formula  space group  system  method  remark  result  measured
Co2 Cu1 Ti3  -  (110) surface slab, approximately 8 Å thick  DFT (PBEsol)  -  DOS within ~0.2 eV of EF 1.053 states/eV per atom; spin polarization near EF 12.61 %; highest spin moment of any atom 0.327 μB  -
Ca1 Ga2 Pt2 Sc1  P3̄m1, #164  Nb-for-Sc substitution, site fraction 1/6  r2SCAN meta-GGA  -  lattice constant a 4.377 angstrom; unit-cell parameter c 6.944 angstrom; ⟨dNN⟩ (dopant site, 12-fold coordination) 2.884 angstrom; change in cell volume per atom -0.432 %  -
Co1 F6 Mg1 Sn1  P312, #149  -  DFT (PBEsol)  -  heat of formation -2.43 eV/atom  -
PdBiS  P213  neutral Pd vacancy, 24-atom cell  rSCAN  -  DOS within ~0.4 eV of EF 0.335 states/eV per atom  -
Ag6 Sn1 Zn6  C2/m, #12  -  DFT-LDA  -  DOS within ~0.4 eV of EF 0.274 states/eV per atom  -
Sc3Rh  Pnma  (010) surface, 12.6 Å film  HSE06 hybrid DFT  -  DOS within ~0.2 eV of EF 0.797 states/eV per atom  -
kesterite Cu2ZnGeS4  I-4  Rh substituting for Cu (site 1 of 2), 1 in 10  DD-r²SCANH  -  calculated largest energy gap near the Fermi level 1.245 eV; calculated energy of the lowest unoccupied state relative to the highest occupied state 1.245 eV; net spin magnetization integrated over the cell 2 μB; highest spin moment of any atom 1.339 μB  undoped Cu2ZnGeS4 (I-4): band gap 2.07 eV (300 K, optical transmission)
Ag1 Au1 Hg1 O4  P1̄, #2  -  MACE-MPA-0 (machine-learned potential)  -  volume per atom 13.8 Å³ per atom  -
S3 Se5 Ta2 W2  Pm, #6  neutral vacancy on the W sublattice (next to 1 S and 5 Se), 24-site supercell  HSE06+D3(BJ)  -  DOS within ~0.4 eV of EF 0.331 states/eV per atom  -
As1 Cu1 Ga2 Te2(100) surface  I4̄m2, #119  8.3-Å-thick slab  r2SCAN meta-GGA  -  E_vac − E_CBM 3.98 eV  -
Rh4CoNi5  C2/m  (100) surface, 6.4 Å film  r²SCAN+rVV10  -  net spin moment 1.15 μ_B/atom  -
Fe1 Y4 Zn3  P4/mmm, #123  -  HSE06 hybrid DFT  doubtful: the cell isn't fully relaxed  DOS within ~0.4 eV of EF 0.643 states/eV per atom; spin polarization near EF -6.97 %; highest spin moment of any atom 2.846 μB  -
SrAl2As2  P63/mmc  -  DFT (PBEsol)  -  minimum optical phonon frequency ω_min at the Γ point (imaginary modes negative) 43.60 cm-1  -
Hf2 S3 Se3 Zr1  P31m, #157  -  rVV10  -  electron effective mass m* 0.59 m_e  -
Hf3 S2 Se6 Ti1  C2/m, #12  2D sheet, 2 layers thick  rVV10  -  calculated E_gap 0.16 eV  -
Ag1 Co3 Ni2(112̄0) surface  P6̄m2, #187  5.1-Å-thick slab  HSE06 hybrid DFT  doubtful: it includes the strain energy of another functional's geometry  surface energy σ 1.32 J m-2  -